Simulation summary

AgAlS2 in P3m1, #156, Ru-on-Ag substitution, 1 in 9 by HSE12 → theoretical energy gap between occupied and unoccupied states 2.369 eV, total spin magnetic moment of the cell 3 Bohr magnetons, largest atomic spin magnetic moment 2.248 Bohr magnetons
K2HSBr in P21/m, Ca substituting for K (7-fold site), 1 in 12 by HSE06 → theoretical widest DOS gap near the Fermi level EF 4.317 eV, theoretical energy gap between occupied and unoccupied states 0.000 eV
Sn5Ge4Si3 in P3m1, Mn substituting for Si (next to 3 Ge and 1 Sn), 1 in 9 by r²SCAN (remark: doubtful: the moment doesn't fit the electron count, so bands are partly filled on this k-mesh) → theoretical energy gap between occupied and unoccupied states 0.000 eV
Sc2PbZrO6 in Pmn2_1, #31, F-on-O substitution (site 1 of 4), 1 in 24 by HSE06 → a-axis lattice constant 7.845 Å, b-axis lattice constant 5.818 Å, c lattice constant 5.488 Å, mean dopant-site bond length (CN = 3) 2.293 Å, relative change in volume per atom 0.469 %
InGa4NAs4 in Cm, #8, neutral vacancy on the Ga sublattice (site 3 of 4), 30-atom cell by PBEsol (remark: doubtful: the moment doesn't fit the electron count, so bands are partly filled on this k-mesh) → total spin magnetic moment of the cell 0.504 Bohr magnetons, largest atomic spin magnetic moment 0.066 Bohr magnetons
CsMoTeO6 in P312, (11-20) surface, 10.7 Å film by HSE06 → ionisation energy 8.0 eV
KNaTeBr6 in P312, #149, neutral interstitial Ar, 27-atom cell, from the pure elements by r²SCAN → defect formation energy 0.3 eV
Y2GeMoO8 in I-4 by r2SCAN+D3(BJ) → E_form -2.9 eV atom⁻¹
HfSnS3Se in Imm2, (110) surface, 5.2 Å film by TASK → electron affinity (EA) 4.3 eV
Pd2Sn in Pnma, W substituting for Sn, 1 in 8 by r²SCAN → electronic density of states near the Fermi level (within about 0.4 eV) 0.459 states/eV per atom
GeTe in R-3m, #166, nanosheet, 2 layers by r2SCAN+SOC → electron affinity (EA) 3.9 eV; vs experiment: GeTe (R3m): electron affinity 4.2 eV (2e+20 carriers per cm³, from Al-Al2O3-GeTe junction, tunnelling)
PdPtF8 in Imm2 by SCAN+rVV10 (remark: doubtful: the cell and its end members may not have kept one structure) → enthalpy of mixing ΔH_mix from the I41md end members PdF4 and PtF4 -7.204 meV atom⁻¹
BaSr2Sc2O6 in I4/mmm, #139, Bi-on-Sr substitution, 1 in 6 by PBEsol → substitution energy 5.0 eV
Ti2Co2NiSi4 in P-3m1, #164, Cu-on-Co substitution, 25% Cu by MS-PBEl (remark: doubtful: the average over energy may be far from the value at the Fermi level itself, and can even change the other way) → electronic density of states near the Fermi level (within about 0.4 eV) 0.404 states/eV per atom
(110) FePt4Zn surface in P4/mmm, #123, 3.9 Å film by PBEsol → magnetic moment 0.6 μB/atom
Ni6Zn2C in Fm-3m by PBEsol+DMFT → largest screened d-shell local moment in the paramagnetic phase 0.026 Bohr magnetons, maximum equal-time d-shell moment 0.997 Bohr magnetons, quasiparticle mass enhancement 1.315
BZrN2Cl in I-4m2, #119, S-on-N substitution, 1 in 10 by r²SCAN (remark: doubtful: a missing or small moment may come from starting with too little spin, or none) → theoretical widest DOS gap near the Fermi level EF 2.893 eV
PdAu3In in Cmcm by r2SCAN+SOC (remark: doubtful: it includes the strain energy of another functional's geometry) → E_form -0.3 eV atom⁻¹
As2Se3 in C2/m, #12, Ti-on-As substitution (3-fold site), 1 in 12 by DD-RSH-CAM (remark: doubtful) → theoretical widest DOS gap near the Fermi level EF 1.117 eV, theoretical energy gap between occupied and unoccupied states 1.117 eV; vs experiment: undoped As2Se3 (P21/c): band gap 1.99 eV (single crystal, 10 K, electroabsorption)
RhCo3 in Pm-3m, #221, Au-on-Rh substitution, 1 in 8 by r²SCAN (remark: doubtful) → total spin magnetic moment of the cell 54.24 Bohr magnetons
(101) Sc5Co4Pd surface in P4/mmm, #123, 9.1 Å film by HSE06 → electronic density of states near the Fermi level (within about 0.2 eV) 0.438 states/eV per atom
VZn3Ga3 in R-3m, #166, neutral Zn on the vanadium site, 28-atom cell, from the pure elements by r2SCAN+SOC → defect formation energy 2.7 eV
InGaAl2P4 in I-4, #82, neutral In self-interstitial, 32-atom cell by r²SCAN → maximum atomic displacement in the host lattice 0.282 Å
Ta5Ti3C8 in R3m, #160 by MACE-MPA-0 (machine-learned potential) → E_form -0.8 eV atom⁻¹
InGaAsSb in Pmn2_1, #31, Al-on-Ga substitution, 1 in 8 by PBEsol → substitution energy -0.2 eV
Ba5O4 in I4/m, (101) surface, 9.3 Å film by AM05 → electronic density of states near the Fermi level (within about 0.2 eV) 0.418 states/eV per atom
AgBrCl in Cm, #8, nanosheet, 3 layers by r²SCAN → electronic density of states near the Fermi level (within about 0.2 eV) 0.790 states/eV per atom
IrAsTe in P2_1/c, #14, neutral As on the Te site, 24-atom cell, from the pure elements by r²SCAN → defect formation energy 0.4 eV
GaS2 in P-1, sheet, 2 layers by HSE06+D3 → cleavage energy 0.2 J/m^2
KMnF3, thin film exposing the (100) face, about 9 Å thick by LDA (remark: not the ground state) → ionisation energy 3.9 eV
Ti6Ir7Al16 in Fm-3m, #225, Rh-on-Ir substitution (site 2 of 2), 1 in 7 by HSE06 → electronic density of states near the Fermi level (within about 0.4 eV) 0.395 states/eV per atom
Ag2GeS3 in Imm2, (010) surface, 11.6 Å film by LDA → electronic density of states near the Fermi level (within about 0.2 eV) 0.092 states/eV per atom